Formula & Symmetry & Case & Theory & Remark & Result & experiment \\
\hline
RuTl$_{2}$Cl$_{6}$ & I4/mmm, no. 139 & - & r2SCAN+rVV10 & - & atomic volume 25.1 Å³ per atom & - \\
Bi$_{2}$Pm$_{4}$O$_{9}$ & C2/m, no. 12 & - & r²SCAN & 4f levels left out & computed minimum vertical gap between the valence and conduction bands 3.07 eV & - \\
MgAu2IrO4 & P2/m & - & r²SCAN & - & ΔE$_{f}$ -1.08 eV per atom & - \\
Li$_{5}$ON & R$\bar{3}$m, no. 166 & - & r²SCAN & - & atomic volume 8.3 Å³ per atom & - \\
CuBiS$_{2}$ & P$\bar{3}$m1, no. 164 & - & r²SCAN & - & ΔE$_{f}$ -0.30 eV per atom & CuBiS2 (Pnma): formation enthalpy -138.2 kJ/mol, or -0.3581 eV/atom (298 K, EMF) \\
half-Heusler MnPdSb & F-43m & transition: Curie & PBE linear response, Monte Carlo & - & linear-response Curie temperature T$_{C}$ 769 K & Curie temperature 500 K \\
Ir$_{2}$Lu$_{3}$ & R$\bar{3}$, no. 148 & - & r²SCAN & - & magnetization M 0.00 Bohr magnetons per atom & - \\
ZrRb$_{2}$Br$_{6}$ & Fm$\bar{3}$m, no. 225 & - & G0W0@r2SCAN, before the exciton & - & one-shot GW bandgap before subtracting the exciton binding energy 5.09 eV & - \\